Computed values

According to TM, InGa2AlSb4 (I-42m) has a hole mass (harmonic mean over directions) of 0.096 m_e.

According to LDA, Ca3InN (Pm-3m) has a formation energy of -0.8 eV per atom.

At the r2SCAN+rVV10 level, 3R graphite (C) (biaxially strained by -1.2% in the (0001) plane) shows a lattice constant a of 2.428 Å, a lattice constant c of 9.966 Å, a density of 2.352 g/cm³, a mean distance to the nearest neighbour of 1.402 Å, a shortest distance from C to its first shell of neighbours of 1.402 Å and a longest distance from C to its first shell of neighbours of 1.402 Å. As measured, unstrained C (lonsdaleite (hexagonal diamond), P63/mmc) has a density of 3.51 g/cm³ (calculated density). As measured, unstrained C (rhombohedral graphite, R-3m) has a = 2.456, c = 10.044 Å.

At the r2SCAN level, PdAg2Br6 (P-31m) shows a formation energy of -0.5 eV per atom.

At the HISS level, Ga2NAs (R3m) (at 6 GPa) shows a computed band gap of 0.0 eV.

According to r2SCAN, BeCd2Zn2Te5 (R3m) (in the BeHg2Zn2Te5 lattice) has a computed band gap of 1.4 eV.

At the MACE-MPA-0+D3(BJ) (machine-learned potential) level, KZn4P2As (P4/mmm) shows a lowest optical phonon at the zone centre (negative if imaginary) of 56.13 cm⁻¹.

According to PET-OMAD-S (machine-learned potential), Pb3Sn2Se2Te3 (R3m) has an elastic constant C44 of 43.32 GPa, a Poisson's ratio (Hill average) of 0.275, a longitudinal speed of sound in a polycrystal of 3.126 km/s, a transverse speed of sound in a polycrystal of 1.742 km/s and an elastic Debye temperature of 184.9 K.

According to LDA, Sc3GaN (Pm-3m) has a Poisson's ratio (Hill average) of 0.196, a longitudinal speed of sound in a polycrystal of 7.522 km/s, a transverse speed of sound in a polycrystal of 4.628 km/s and an elastic Debye temperature of 606.0 K.

At the r2SCAN level, Ca2Li2SeTeF2 (P4mm) shows a density of 3.809 g/cm³, a mean distance to the nearest neighbour of 2.477 Å, a lattice constant a of 4.036 Å, a lattice constant c of 9.061 Å and a mean distance from the Li site to its 8 nearest neighbours of 2.744 Å.

According to r2SCAN, Ni3AuSn2 (P6/mmm) (in the Ni3InSn2 lattice) has a resistivity times mean free path, ρλ (in the basal plane) of 22.07 10⁻¹⁶ Ω m² and a resistivity times mean free path, ρλ (along c) of 9.562 10⁻¹⁶ Ω m².

According to HSE06, LaZnPO (R-3m) (uniaxial strain ∥ [11-20]: -4.5%) has a lattice constant c of 31.84 Å, a density of 5.758 g/cm³, a mean distance to the nearest neighbour of 2.384 Å, a shortest distance from Zn to its first shell of neighbours of 2.392 Å, a longest distance from Zn to its first shell of neighbours of 2.547 Å and a mean transverse strain of 1.230 %.

According to PBEsol, Rb2Cu2SSe (Amm2) (in the Cs2Cu2SSe lattice) has a lowest optical phonon at the zone centre (negative if imaginary) of 30.28 cm⁻¹, a mean electronic relative permittivity of 4.209 and a long-wavelength refractive index (mean over directions) of 2.052.

According to revPBE0, MgZnO2 (Cmmm) (biaxially strained by +1% in the (001) plane) has a computed band gap of 4.5 eV. As measured, Mg0.5Zn0.5O (alloy) has a band gap of 4.5 eV (film).

According to r2SCAN, Hf2Ti2CN (Cmmm) has an electron-phonon coupling constant λ of 0.377 and an electrons' mean free path at 300 K of 5.391 nm.

According to PBEsol, Li2V2Se5S (P1) (remark: doubtful: it relaxed to a cell whose proportions differ from the given one's by over 8%) has a hole mass (harmonic mean over directions) of 1.145 m_e, a shear modulus (Hill average) of 5.26 GPa, a Young's modulus (Hill average) of 14.50 GPa, a highest zone-centre vibration of the computed cell of 537.2 cm⁻¹, an energy of mixing from LiVSe3 and LiVS3 in the Cm structure of 5.139 meV/atom and a Poisson's ratio (Hill average) of 0.377.

According to AM05, ZnSc3Ru2 (P4/mmm) has a formation energy of -0.5 eV per atom.

At the r2SCAN+SOC level, LaZnAl (Imm2) (biaxially strained by -1% in the (001) plane) shows a volume of 23 Å³ per atom.

According to r2SCAN, Zn4SSe3 (Cm) has a formation energy of -0.9 eV per atom.

According to HSE06, Pb4SeTe3 (Cmmm) has a computed band gap of 0.7 eV.

At the HSE12s+SOC level, BaPtSnGe2 (Fmm2) (remark: doubtful: the average over energy may be far from the value at the Fermi level itself, and can even change the other way) shows a density of states within about 0.4 eV of the Fermi level of 0.301 states/eV per atom.

At the LDA level, Ge5SiN8 (F-43m) (biaxially strained by +0.75% in the (111) plane) shows a computed smallest direct gap of 1.799 eV.

According to AM05, BeCu2 (I4/mmm) has a density of states within about 0.2 eV of the Fermi level of 0.259 states/eV per atom, a Drude plasma energy (mean over directions) of 8.564 eV, a Drude plasma energy (in the basal plane) of 8.934 eV, a Drude plasma energy (along c) of 7.772 eV, a resistivity times mean free path, ρλ (mean over directions) of 7.158 10⁻¹⁶ Ω m² and a resistivity times mean free path, ρλ (in the basal plane) of 6.565 10⁻¹⁶ Ω m².

According to PBEsol, MgMoO4 (P21/c) has a volume of 27 Å³ per atom. Measurements on MgMoO4 (C2/m) find a volume of 13.23 Å³/atom (293 K, diffraction).

According to PBEsol, BaSi (Imma) (on the lattice of BaAl) has a density of states within about 0.2 eV of the Fermi level of 0.393 states/eV per atom, a mean Fermi velocity of 4.391 10⁵ m/s, a Drude plasma energy (mean over directions) of 2.629 eV and a resistivity times mean free path, ρλ (mean over directions) of 36.94 10⁻¹⁶ Ω m².

According to r2SCAN, Pb4SnTe5 (R-3m) has a volume of 34 Å³ per atom.

At the HSE06 level, Ti6Al3C2N (Cm) shows a lowest optical phonon at the zone centre (negative if imaginary) of 175.0 cm⁻¹.

At the r2SCAN level, LiCaZrAu (F-43m) shows a formation energy of -0.2 eV per atom.

At the SevenNet-0 (machine-learned potential) level, CoAgNi4Ga2 (I4/mmm) shows a shear modulus (Hill average) of 54.26 GPa, a Young's modulus (Hill average) of 147.7 GPa, a highest zone-centre vibration of the computed cell of 279.0 cm⁻¹, a Poisson's ratio (Hill average) of 0.361, a longitudinal speed of sound in a polycrystal of 5.234 km/s and a transverse speed of sound in a polycrystal of 2.442 km/s.

At the HSE06 level, MoWIrCu (F222) shows a volume of 14 Å³ per atom.

At the GW (G0W0 from r2SCAN) level, BaSnTe2 (R-3m) (in the SrSnTe2 lattice) shows a computed smallest direct gap of 1.746 eV.

According to optB88-vdW, D022 VPt3 (uniaxial strain ∥ [110]: +0.75%) has a magnetic moment of 0.2 μB per atom. Measurements on unstrained VPt3 (I4/mmm) find a saturation moment per atom of 0.025 μB (4.2 K, high-field magnetization to 150 kOe).